Simulation summary

Y2ScInN4 (Cmmm), at 8 GPa
functional: GGA-PBEsol
remark: without LO-TO splitting
ω_max(Γ): 647 cm^-1

Ti3C (R-3c), with the lattice vectors of Ti3O
functional: GGA-PBEsol
remark: without LO-TO splitting
ω_max(Γ): 676 cm^-1

InS (Pnnm), +1% biaxial strain in the (100) plane
functional: r²SCAN
remark: without LO-TO splitting
ω_max(Γ): 333 cm^-1
expt.: unstrained InS (Pnnm): highest zone-centre phonon 317.6 cm⁻¹ (single crystal, 300 K, Raman scattering)

Os3As2 (P-3m1), [0001]–[11-20] shear strain: +4.5%
functional: GGA-PBEsol
remark: without LO-TO splitting
ω_max(Γ): 283 cm^-1

In4NP2As (R3m)
functional: r²SCAN
remark: without LO-TO splitting
ω_max(Γ): 501 cm^-1

AlW2Ta2 (I4/mmm), with the lattice vectors of Ta2W2Cu
functional: HSE06
remark: without LO-TO splitting
ω_max(Γ): 329 cm^-1

A15 Zr3Au (Pm-3n)
functional: GGA-PBEsol
remark: without LO-TO splitting
ω_max(Γ): 240 cm^-1

orthorhombic PtSi, uniaxially strained by -1% along [001]
functional: MACE-MPA-0 (machine-learned potential)
remark: without LO-TO splitting
ω_max(Γ): 376 cm^-1

B7P2As3Sb2 (R3m), +1.2% biaxial strain in the (11-20) plane
functional: r²SCAN
remark: without LO-TO splitting
ω_max(Γ): 754 cm^-1

CuCsTe (P63/mmc)
functional: GGA-PBEsol
remark: without LO-TO splitting
ω_max(Γ): 175 cm^-1

Co3PtN (Pm-3m)
functional: GGA-PBEsol
remark: without LO-TO splitting
ω_max(Γ): 572 cm^-1

BaB2PbO6 (R-3), +1% biaxial strain parallel to (10-10)
functional: r²SCAN
remark: without LO-TO splitting
ω_max(Γ): 1209 cm^-1

MgBa2F6 (I4/mmm), (001)-plane biaxial strain: +1.5%, cell clamped out of plane
functional: r²SCAN
remark: without LO-TO splitting
ω_max(Γ): 553 cm^-1

Sn3WS5Se3 (Pm)
functional: rVV10
remark: without LO-TO splitting
ω_max(Γ): 389 cm^-1

AgFr2Cl5 (P4/mmm)
functional: GGA-PBEsol
remark: without LO-TO splitting
ω_max(Γ): 278 cm^-1

La2Ca3 (R-3m)
functional: r²SCAN
remark: without LO-TO splitting
ω_max(Γ): 150 cm^-1

Ba4GeP (P4/mmm), [110]–[001] shear strain: +1.8%
functional: HSE06
remark: without LO-TO splitting
ω_max(Γ): 184 cm^-1

Al3Fe2Ca (P4/mmm)
functional: HISS
remark: without LO-TO splitting
ω_max(Γ): 327 cm^-1

Rh2LaSi2N (I4/mmm), +1.5% biaxial strain parallel to (100)
functional: PET-OMAD-S (machine-learned potential)
remark: without LO-TO splitting
ω_max(Γ): 934 cm^-1

TiPt4Al3 (I4/mmm)
functional: HSEsol
remark: without LO-TO splitting
ω_max(Γ): 400 cm^-1

AlCo2Ta (Fm-3m), uniaxial [110] strain of -2.25%, laterally clamped
functional: SevenNet-0 (machine-learned potential)
remark: without LO-TO splitting
ω_max(Γ): 252 cm^-1

Al4InP3As2 (Imm2)
functional: GFN1-xTB (tight binding)
remark: without LO-TO splitting
ω_max(Γ): 412 cm^-1

Pd2Ti (I4/mmm), uniaxial [001] strain of -3%, laterally clamped
functional: SOGGA11
remark: without LO-TO splitting
ω_max(Γ): 209 cm^-1

GaInCd2Ag4 (Cmmm)
functional: r²SCAN
remark: without LO-TO splitting
ω_max(Γ): 157 cm^-1